DFT results

Within DFT-PBE, Sr2TiPbO6 in Fm-3m (remark: without LO-TO splitting) is found to have a maximum zone-center phonon frequency (no LO-TO splitting) of 758 1/cm. In the lab, unstrained Si3N4 (P63/m) shows a highest zone-centre phonon of 1047 cm⁻¹ (Raman). silicon nitride in Fd-3m (fixed Ge3N4 cell) was studied in DFT-PBE (remark: without LO-TO splitting), where its maximum zone-center phonon frequency (no LO-TO splitting) equals 707 1/cm. Within PET-OMAD-S (machine-learned potential), ZnCdAsCl in P-6m2 (remark: without LO-TO splitting) is found to have a maximum zone-center phonon frequency (no LO-TO splitting) of 241 1/cm. Cu2InGaO4 in P-3m1 (pressure: 3 GPa) was studied in DFT-PBEsol (remark: without LO-TO splitting), where its maximum zone-center phonon frequency (no LO-TO splitting) equals 743 1/cm. Measurements on Si0.5Ge0.5 (diamond-type random alloy, Fd-3m) find a highest zone-centre phonon of 490 cm⁻¹ (film, 300 K, Raman scattering). wurtzite Si0.5Ge0.5 in P63mc (+3.6% equibiaxial strain in (0001), other strain components zero) was studied in Tersoff (force field) (remark: without LO-TO splitting), where its maximum zone-center phonon frequency (no LO-TO splitting) equals 418 1/cm. Within MACE-MPA-0+D3(BJ) (machine-learned potential), In3GaAs2P2 in P-4m2 (remark: without LO-TO splitting) is found to have a maximum zone-center phonon frequency (no LO-TO splitting) of 329 1/cm. In the lab, unstrained Te (trigonal, P3121) shows a highest zone-centre phonon of 140 cm⁻¹ (300 K, Raman scattering). trigonal tellurium (uniaxially strained by -2.25% along [11-20]) was studied in PET-OMAD-S (machine-learned potential) (remark: without LO-TO splitting), where its maximum zone-center phonon frequency (no LO-TO splitting) equals 121 1/cm. rock-salt titanium nitride in Fm-3m was studied in DFT-r2SCAN (remark: without LO-TO splitting), where its maximum zone-center phonon frequency (no LO-TO splitting) equals 525 1/cm. Within DFT-PBEsol, ordered Sc0.6Ga0.4N in Immm (remark: without LO-TO splitting) is found to have a maximum zone-center phonon frequency (no LO-TO splitting) of 646 1/cm. Within PET-OMat-S (machine-learned potential), ordered Hf0.8Ti0.2Si in Immm (remark: without LO-TO splitting) is found to have a maximum zone-center phonon frequency (no LO-TO splitting) of 350 1/cm. CsLiBi2O6 in R3 was studied in MACE-MPA-0 (machine-learned potential) (remark: without LO-TO splitting), where its maximum zone-center phonon frequency (no LO-TO splitting) equals 557 1/cm. Within PET-OMAD-S (machine-learned potential), ordered Sn0.1Si0.4Ge0.5 in I-4m2 (remark: without LO-TO splitting) is found to have a maximum zone-center phonon frequency (no LO-TO splitting) of 390 1/cm. Within PET-OMat-S (machine-learned potential), HfSiCSn in P3m1 (remark: without LO-TO splitting) is found to have a maximum zone-center phonon frequency (no LO-TO splitting) of 837 1/cm. CSi3 in P3m1 was studied in DFT-PBE (remark: without LO-TO splitting), where its maximum zone-center phonon frequency (no LO-TO splitting) equals 696 1/cm. MoNiSi in F-43m was studied in PET-OMat-S (machine-learned potential) (remark: without LO-TO splitting), where its maximum zone-center phonon frequency (no LO-TO splitting) equals 277 1/cm. In the lab, unstrained BN (hexagonal, AA' stacking, P63/mmc) shows a highest zone-centre phonon of 1367 cm⁻¹ (infrared spectroscopy). Within DFT-PBEsol, w-boron nitride (uniaxially strained by +1% along [11-20]) (remark: without LO-TO splitting) is found to have a maximum zone-center phonon frequency (no LO-TO splitting) of 1111 1/cm. Within DFT-PBEsol, InGa2Sb3 in I-4m2 (-1.2% biaxial strain in the (100) plane) (remark: without LO-TO splitting) is found to have a maximum zone-center phonon frequency (no LO-TO splitting) of 214 1/cm. Within SevenNet-l3i5+D3(BJ) (machine-learned potential), TiSiO4 in P-6m2 (remark: without LO-TO splitting) is found to have a maximum zone-center phonon frequency (no LO-TO splitting) of 1143 1/cm. Within SevenNet-0 (machine-learned potential), Ba3SrZr2Pb2O12 in I4mm (remark: without LO-TO splitting) is found to have a maximum zone-center phonon frequency (no LO-TO splitting) of 728 1/cm. Within PBE+D3, AgLiCl2 in R-3m (+1% uniaxial strain along [0001]) (remark: without LO-TO splitting) is found to have a maximum zone-center phonon frequency (no LO-TO splitting) of 317 1/cm. As measured, ScN (Fm-3m) has a highest zone-centre phonon of 340.7 cm⁻¹ (film, spectroscopic ellipsometry). cubic scandium nitride was studied in AM05 (remark: without LO-TO splitting), where its maximum zone-center phonon frequency (no LO-TO splitting) equals 304 1/cm. CuGaSiO4 in Cc (+3% equibiaxial strain in (001), other strain components zero) was studied in DFT-PBE (remark: without LO-TO splitting), where its maximum zone-center phonon frequency (no LO-TO splitting) equals 928 1/cm. When unstrained SiC (3C (zinc blende), F-43m) is measured, the highest zone-centre phonon is 797.5 cm⁻¹ (292 K, FTIR reflectance). Within DFT-PBE, silicon carbide in R-3m (uniaxially strained by -1.6% along [11-20]) (remark: without LO-TO splitting) is found to have a maximum zone-center phonon frequency (no LO-TO splitting) of 886 1/cm. Within CHGNet 0.3.0 (machine-learned potential), GaAlAsSb in P3m1 (remark: without LO-TO splitting) is found to have a maximum zone-center phonon frequency (no LO-TO splitting) of 228 1/cm. Within SevenNet-l3i5 (machine-learned potential), Pb2AlTaO6 in P4/mmm (remark: without LO-TO splitting) is found to have a maximum zone-center phonon frequency (no LO-TO splitting) of 703 1/cm. Within PET-OMat-S (machine-learned potential), Cd3Zn2S4Se in R3m (remark: without LO-TO splitting) is found to have a maximum zone-center phonon frequency (no LO-TO splitting) of 306 1/cm. B1 hafnium nitride was studied in SCAN (remark: without LO-TO splitting), where its maximum zone-center phonon frequency (no LO-TO splitting) equals 489 1/cm. vanadium nitride in P63/mmc (ε_biax = -2% in the (0001) plane) was studied in GFN1-xTB (tight binding) (remark: without LO-TO splitting), where its maximum zone-center phonon frequency (no LO-TO splitting) equals 393 1/cm. Experiment gives unstrained BaTiO3 (P4mm) a highest zone-centre phonon of 519 cm⁻¹ (polycrystal, Raman). cubic BaTiO3 in Pm-3m (+2% biaxial strain in the (001) plane) was studied in PET-OMat-S (machine-learned potential) (remark: without LO-TO splitting), where its maximum zone-center phonon frequency (no LO-TO splitting) equals 451 1/cm. Within DFT-PBE, GeSi2 in I-4m2 (uniaxially strained by -1% along [001]) (remark: without LO-TO splitting) is found to have a maximum zone-center phonon frequency (no LO-TO splitting) of 471 1/cm. Within PET-MAD-S 1.6 (machine-learned potential), In2Ga3AlN6 in P3m1 (remark: without LO-TO splitting) is found to have a maximum zone-center phonon frequency (no LO-TO splitting) of 770 1/cm. Experiment gives unstrained CdO (rocksalt, Fm-3m) a highest zone-centre phonon of 262 cm⁻¹ (infrared measurements). zinc-blende cadmium oxide (ε_biax = +1% in the (110) plane) was studied in MACE-MPA-0 (machine-learned potential) (remark: without LO-TO splitting), where its maximum zone-center phonon frequency (no LO-TO splitting) equals 306 1/cm.